Computed values

Q: What does PET-OMat-S (machine-learned potential) give for ordered AlSb<sub>0.5</sub>As<sub>0.5</sub> (space group P-4m2, #115)?
A: The bulk elastic modulus is 57 GPa.

Task: estimate the SevenNet-l3i5 (machine-learned potential) result for Co2Ni2GeSi3 (space group Pm) (remark: doubtful: it relaxed to a cell whose proportions differ from the given one's by over 8%).
Answer: bulk elastic modulus 166 GPa

Q: What does MACE-MPA-0 (machine-learned potential) give for CuAlCr2Te6 (space group R3)?
A: The bulk elastic modulus is 37 GPa.

Q: What does GGA-PBEsol give for Li (space group Fm-3m)?
A: The bulk elastic modulus is 14 GPa.
Experiment gives Li (phase not stated) a bulk modulus of 12 GPa (195 K, cubic, from single-crystal elastic constants).

Q: What does PET-OMat-S+D3(BJ) (machine-learned potential) give for InGa<sub>2</sub>P<sub>3</sub> (space group P6<sub>3</sub>mc, #186)?
A: The bulk elastic modulus is 75 GPa.

Q: What does GGA-PBEsol give for In3GaN4 (space group Pm)?
A: The bulk elastic modulus is 145 GPa.

Task: estimate the PET-OMat-S (machine-learned potential) result for RhMoAl2 (space group P4/mmm).
Answer: bulk elastic modulus 170 GPa

Q: What does SevenNet-0+D3(BJ) (machine-learned potential) give for B<sub>2</sub>NP (space group Cm, #8)?
A: The bulk elastic modulus is 153 GPa.

Task: estimate the MACE-MPA-0 (machine-learned potential) result for Zr3Ti3CrN7 (space group Cm).
Answer: bulk elastic modulus 235 GPa

Task: estimate the MACE-MPA-0+D3(BJ) (machine-learned potential) result for Mg<sub>2</sub>TiGeO<sub>6</sub> (space group R3, #146).
Answer: bulk elastic modulus 166 GPa

Q: What does MACE-MPA-0 (machine-learned potential) give for ordered Cd<sub>0.8</sub>Hg<sub>0.2</sub>Te (space group I-4, #82)?
A: The bulk elastic modulus is 34 GPa.

Q: What does SevenNet-0 (machine-learned potential) give for AgAuSe (space group Cmcm, #63)?
A: The bulk elastic modulus is 34 GPa.

Q: What does SevenNet-0 (machine-learned potential) give for Fe (space group Fm-3m)?
A: The bulk elastic modulus is 36 GPa.
As measured, Fe (α, bcc, Im-3m) has a bulk modulus of 173 GPa (single crystal, 298 K, derived from measured single-crystal elastic constants).

Q: What does PET-OMat-S (machine-learned potential) give for PbGe<sub>3</sub> (space group Cmcm, #63)?
A: The bulk elastic modulus is 45 GPa.

Q: What does GGA-PBE give for cubic GeTiO<sub>3</sub>?
A: The bulk elastic modulus is 181 GPa.

Q: What does BLYP give for wurtzite indium(III) antimonide?
A: The bulk elastic modulus is 29 GPa.
When InSb (zincblende, F-43m) is measured, the bulk modulus is 48 GPa (low-temperature limit).

Task: estimate the MACE-MPA-0 (machine-learned potential) result for CuZn<sub>3</sub>O<sub>4</sub> (space group Amm2, #38).
Answer: bulk elastic modulus 119 GPa

Q: What does GGA-PBE give for RhCuAl<sub>2</sub> (space group P2/m, #10)?
A: The bulk elastic modulus is 141 GPa.

Q: What does EAM (force field) give for Fe<sub>2</sub>PtPdNi<sub>4</sub> (space group Amm2, #38)?
A: The bulk elastic modulus is 168 GPa.

Q: What does GGA-PBEsol give for Co (space group Fm-3m)?
A: The bulk elastic modulus is 242 GPa.
When it is measured, the bulk modulus is 182 GPa (300 K).

Q: What does revPBE give for silver cobalt oxide (space group R-3m, #166) (fixed NaCoO<sub>2</sub> cell)?
A: The bulk elastic modulus is 243 GPa.

Q: What does MACE-MPA-0 (machine-learned potential) give for α-tantalum metal (P = 2 GPa)?
A: The bulk elastic modulus is 218 GPa.
Experimentally, Ta (Im-3m) at ambient pressure has a bulk modulus of 190 GPa (adiabatic).

Q: What does SevenNet-l3i5 (machine-learned potential) give for barium disulfide (space group C2/c, #15)?
A: The bulk elastic modulus is 27 GPa.

Task: estimate the DFT-LDA result for indium monotelluride (space group P6<sub>3</sub>/mmc, #194).
Answer: bulk elastic modulus 50 GPa
Experimentally, InTe (I4/mcm) has a bulk modulus of 28.7 GPa (high-pressure diffraction).

Q: What does MACE-MPA-0 (machine-learned potential) give for germanium monosulfide (space group R3m, #160)?
A: The bulk elastic modulus is 46 GPa.
Experimentally, GeS (alpha-SnS type, Pnma) has a bulk modulus of 40.7 GPa.

Q: What does GGA-PBE give for In<sub>3</sub>Sn (space group Cmmm, #65)?
A: The bulk elastic modulus is 38 GPa.

Task: estimate the MACE-MPA-0 (machine-learned potential) result for Ru3Co5Si8 (space group Cm).
Answer: bulk elastic modulus 181 GPa

Q: What does GGA-PBE give for gold (space group Fm-3m, #225)?
A: The bulk elastic modulus is 138 GPa.
Measurements on Au (Fm-3m) find a bulk modulus of 166 GPa (approximate).

Task: estimate the GGA-PBE result for In4V2O7 (space group P-3m1).
Answer: bulk elastic modulus 32 GPa

Task: estimate the PET-OMat-S (machine-learned potential) result for L12 PtNi<sub>3</sub> (fixed PtCu<sub>3</sub> cell).
Answer: bulk elastic modulus 148 GPa

Task: estimate the PET-MAD-S 1.6 (machine-learned potential) result for Ta3Mo5 (space group Pmmm).
Answer: bulk elastic modulus 176 GPa

Q: What does MACE-MPA-0 (machine-learned potential) give for SrHgPCl (space group Pmm2, #25)?
A: The bulk elastic modulus is 22 GPa.